With revTPSS, we obtain for orthorhombic Nb2PbS [#44] a calculated band gap of 0.0 eV.

With HSE06@PBE, we obtain for a 2D sheet of ordered Sb2S1.5Se0.5Te a calculated band gap of 1.1 eV.

With GW (G0W0 from PBE), we obtain for CsSnI2Br perovskite [P4/mmm] a calculated band gap of 0.6 eV. When CsSnI2Br (phase not stated) is measured, the optical gap is 1.37 eV (Tauc plot).

Calculations on rhombohedral Y2Sc2InN5 [#160] (-4.5% biaxial strain parallel to (11-20), zero out-of-plane strain) with PBE yield a calculated band gap of 0.5 eV.

Calculations on rhombohedral Ga7PAs6 [#160] (biaxial ε∥ = -1.2%, (0001) plane) with PBE yield a calculated band gap of 0.4 eV.

Calculations on trigonal ordered Mg0.25Cd0.25Zn0.5O [#156] (ordered P3m1 structure with 40% unlike-atom pairs) with LDA yield a calculated band gap of 0.3 eV.

With HSE06@PBE, we obtain for rhombohedral ordered GeSe0.5Te0.5 [#166] a calculated band gap of 0.5 eV.

Calculations on hexagonal MoSSe [#187] (under uniaxial strain of -1% in the [11-20] direction) with GW (G0W0 from PBE) yield a calculated band gap of 1.2 eV. When MoSSe (P3m1) is measured, the optical gap is 1.78 eV (film, 1 layer, 0 K, photoluminescence of the neutral exciton).

Calculations on cubic Rb3Bi [Fm-3m] with HSEsol yield a calculated band gap of 0.5 eV.

With GW (G0W0 from PBE), we obtain for diamond cubic Si [Fd-3m] a calculated band gap of 1.1 eV. As measured, it has a band gap of 1.14 eV (undoped).

With PBEsol, we obtain for a 2D sheet of ordered NbSe0.5Te1.5 a calculated band gap of 0.0 eV.

Calculations on tetragonal CdAs2 (cadmium diarsenide) [#98] with GLLB-SC yield a calculated band gap of 0.5 eV. In experiments on it, the band gap is 1.0 eV (tetragonal).

With HSEsol, we obtain for orthorhombic CaHfAsBr [#25] a calculated band gap of 0.0 eV.

Calculations on tetragonal NaBiSe2 [#123] with HSE06 yield a calculated band gap of 0.0 eV.

Calculations on monoclinic ordered HfS0.25Se1.5Te0.25 [#6] (biaxial ε∥ = +1.2%, (001) plane) with PBE0 (remark: doubtful: the run may have ended in a false, metastable or unconverged electronic or spin state) yield a calculated band gap of 0.0 eV.

With optB88-vdW, we obtain for InVP2I2 [P-6m2] (+1% biaxial strain in the (0001) plane) a calculated band gap of 0.0 eV.